Crystal; Symmetry; Case; Theory; Remark; Result; expt.
magnesium nitride; P63/mmc; carbon atom occupying a nitrogen lattice site (5-fold site), 1/28 substitution; RS-DDH; doubtful; "theoretical width of the largest electronic gap close to EF 1.468 eV; theoretical E_gap (HOMO-LUMO) 1.468 eV"; undoped Mg3N2 (Ia-3): band gap 2.8 eV
Bi2InS4I; C2/m; (010) surface, 5.9 Å film; hybrid DFT (HSE06); -; theoretical Eg 2.0 eV; -
Al2Ga3In3As8; R3m; neutral indium on the gallium site (site 1 of 3), calculated in a cell of 64 atoms; hybrid DFT (HSE06); -; "theoretical width of the largest electronic gap close to EF 0.805 eV; theoretical E_gap (HOMO-LUMO) 0.805 eV"; -
Al2AsSb; Pmc21; (0 1 0) surface plane, 14.4 Å thin film; hybrid DFT (HSE06); -; theoretical lowest direct band-gap energy E_dir 1.278 eV; -
SnIn2Au6; C2/m; (1 0 0) surface plane, 8.7 Å thin film; DFT (PBEsol); -; WF 4.5 eV; -
Ni4Rh2WNb; Cmmm; -; hybrid DFT (HSE06); -; "near-Fermi-level density of states (DOS, window half-width ≈ 0.4 eV) 0.691 states/eV per atom; ΔE_mix vs. P4/mmm WRhNi2 and P4/mmm NbRhNi2 10.77 meV per atom"; -
H2Ti6O13; C2/m; neutral vacancy on the titanium sublattice (site 2 of 3), calculated in a cell of 42 atoms; r2SCAN+D3(BJ); -; "net spin magnetisation per cell 4 μB; max. atomic spin moment ms 0.714 μB"; -
Ga2In2PAs3; P-4m2; neutral phosphorus on the indium site, 32-atom supercell, referenced to the pure elements; DFT (LDA); doubtful: it includes the strain energy of another functional's geometry; E_f 2.3 eV; -
Ni9Fe2As; P4/mmm; -; DFT (PBEsol); -; "near-Fermi-level density of states (DOS, window half-width ≈ 0.4 eV) 0.886 states/eV per atom; degree of spin polarisation around EF -45.55 %; max. atomic spin moment ms 2.910 μB"; -
ZrAg2Cl6; R-3; (0001) surface plane, 17.5 Å thin film; HSE12s; -; theoretical Eg 4.1 eV; -
GaZnMg14; P-6m2; neutral zinc interstitial, 48-atom supercell, referenced to the pure elements; hybrid DFT (HSE06); doubtful: it includes the strain energy of another functional's geometry; E_f 1.1 eV; -
RuMoVTa; P4mm; tungsten atom occupying a molybdenum lattice site, 1/8 substitution; DFT (r2SCAN); -; near-Fermi-level density of states (DOS, window half-width ≈ 0.4 eV) 0.533 states/eV per atom; -
RhTa2Zr2; I4/mmm; (1 0 1) surface plane, 13.0 Å thin film; hybrid DFT (HSE06); -; WF 3.0 eV; -
PtHf2TiSe8; P2/m; -; r2SCAN+D3(BJ); -; ΔEf -1.2 eV/atom; -
Mo2FeCsO8; P-3; neutral iron on the molybdenum site, 36-atom supercell, referenced to the pure elements; DFT (PBEsol); not the ground state; E_f 4.9 eV; -
GaNiPtSc; P63mc; (11-20) surface plane, 10.4 Å thin film; HSEsol; -; WF 4.3 eV; -
CrIrSc2O8; Cmmm; -; DFT (r2SCAN); -; "near-Fermi-level density of states (DOS, window half-width ≈ 0.4 eV) 0.291 states/eV per atom; degree of spin polarisation around EF 60.09 %; max. atomic spin moment ms 1.384 μB"; -
Bi2MgSr2; Cmc21; (1 1 0) surface plane, 9.4 Å thin film; PET-MAD-S 1.6 (machine-learned potential); -; surface energy per unit area 0.8 J/m^2; -
Ga8RhIr5La4Mg2; I-42m; -; PET-OMAD-S (machine-learned potential); -; V/N 19 A^3/atom; -
Cs2CdAsH; P21/m; -; DFT (r2SCAN); -; shortest interatomic distance 1.887 Å; -
Pt3PdO2Cl4; C2/m; -; DFT (r2SCAN); -; "density 6.961 g cm⁻³; mean nearest-neighbor separation 2.146 Å; unit-cell parameter a 11.67 Å; b 6.501 Å; c 6.480 Å; cell angle beta (conventional cell) 122.9 °"; -
HfTi3Al2C2; P3m1; neutral Ti vacancy (site 1 of 3), 32-atom cell; r2SCAN+SOC; -; near-Fermi-level density of states (DOS, window half-width ≈ 0.4 eV) 0.510 states/eV per atom; -
Fe4CoPd2Ni; P4mm; (110) surface, 9.4 Å film; DFT (r2SCAN); -; "near-Fermi-level density of states (DOS, window half-width ≈ 0.2 eV) 0.614 states/eV per atom; degree of spin polarisation around EF -67.25 %; max. atomic spin moment ms 3.372 μB"; -
SrCaI4; P2/m; -; HSE06+D3; -; mean interlayer spacing ⟨d⟩ 7.148 Å; -
AlGaTi4N2; P-6m2; -; r2SCAN+D3(BJ)-ATM+SOC; doubtful: it includes the strain energy of another functional's geometry; ΔEf -1.3 eV/atom; -
In2Hf6N; P-3m1; (0001) surface plane, 10.2 Å thin film; vdW-DF3-opt2; -; near-Fermi-level density of states (DOS, window half-width ≈ 0.2 eV) 1.300 states/eV per atom; -
NiCoGe; P-62m; (10-10) surface plane, 17.1 Å thin film; hybrid DFT (HSE06); -; theoretical Eg 0.0 eV; -
ZrAuZn4; P6/mmm; -; hybrid DFT (HSE06); -; near-Fermi-level density of states (DOS, window half-width ≈ 0.4 eV) 0.337 states/eV per atom; -
β-silver aluminate; -; -; MGGAC; -; "theoretical width of the largest electronic gap close to EF 1.345 eV; theoretical E_gap (HOMO-LUMO) 1.345 eV"; band gap 2.95 eV (orthorhombic β)
FeNbF6; Fm-3m; -; LDA+U; -; "near-Fermi-level density of states (DOS, window half-width ≈ 0.4 eV) 0.585 states/eV per atom; degree of spin polarisation around EF -92.98 %; max. atomic spin moment ms 3.826 μB"; -
TeSePtS6; Cm; -; rev-vdW-DF2; doubtful: it relaxed to a cell whose proportions differ from the given one's by over 8%; ΔEf -0.1 eV/atom; -
Mo2W3S5Se5; Cm; 2D sheet, 2-layer; r2SCAN+D3(BJ)-ATM; doubtful; EA 3.9 eV; -